Calculated properties

When PbClF (P4/nmm) is measured, the volume is 20.31 Å³/atom (diffraction). hybrid DFT (HSE06) predicts that hexagonal PbClF (lead chloride fluoride) (space group P-62m, hexagonal) has an atomic volume of 20.2 Å³ per atom.